LDA run on trigonal CaSrNBr (P-3m1, No. 164) finished: elastic Debye temperature = 354.0 K
LDA run on hexagonal VSe (vanadium selenide) (P6_3/mmc, No. 194) (remark: not the ground state) finished: volume = 16 Å³ per atom [expt.: volume 16.59 Å³/atom (diffraction)]
r2SCAN run on orthorhombic CsAuSe (cesium gold selenide) (Cmcm, No. 63) finished: hole mass (harmonic mean over directions) = 0.849 m_e
vdW-DF-cx run on Mg3ZnO4 (P4/nmm), -0.75% biaxial strain in the (001) plane finished: energy relative to the unstrained cell = 1.000 meV/atom, mean in-plane stress, positive in tension = -2.219 GPa
HSE06 run on Fe3Sn2Pb (P-6m2) (remark: without LO-TO splitting) finished: top optical phonon = 252 cm⁻¹
PBEsol run on monoclinic SnGe2SeTeS (Cm, No. 8) finished: energy of formation = -0.2 eV per atom
LDA run on Ni5Al (Cmmm), -4.5% uniaxial strain along [001] finished: computed band gap = 0.0 eV
PBEsol run on rhombohedral SrTiO3 (strontium titanium oxide) (R-3, No. 148) finished: static permittivity = 17 [expt.: SrTiO3 (cubic, Pm-3m): static permittivity 320 (298 K)]
r2SCAN run on rhombohedral AuBa2O2I (R-3m, No. 166) finished: lattice constant a = 4.381 Å, lattice constant c = 31.24 Å, density = 6.049 g/cm³, mean distance to the nearest neighbour = 2.474 Å, mean distance from Ba to its 3 nearest neighbours = 2.592 Å
PET-MAD-S 1.6 (machine-learned potential) run on triclinic Rb2As2Cl3F5 (P1, No. 1) finished: elastic Debye temperature = 118.9 K
rSCAN run on monoclinic TiZr2S3H3Br3 (Cm, No. 8) finished: hole mass (harmonic mean over directions) = 0.982 m_e
HSE06 run on MgInGaO4 (R3m), -3% biaxial strain in the (0001) plane finished: computed smallest direct gap = 4.025 eV
LDA run on B2 PdCu (Pm-3m) finished: density of states within about 0.4 eV of the Fermi level = 1.085 states/eV per atom
TASK run on tetragonal Zn3SSe2 (I-4m2, No. 119) finished: computed smallest direct gap = 3.086 eV
PBEsol run on rhombohedral ZnZrO3 (zinc zirconium oxide) (R-3, No. 148) finished: shear modulus (Hill average) = 38.61 GPa, Young's modulus (Hill average) = 107.5 GPa, elastic constant C11 = 289.0 GPa, elastic constant C12 = 169.3 GPa, elastic constant C13 = 99.56 GPa
HSE06 run on rhombohedral Al4C3 (R-3m, No. 166), uniaxial [1-100] strain of -4.5%, laterally clamped finished: computed smallest direct gap = 2.806 eV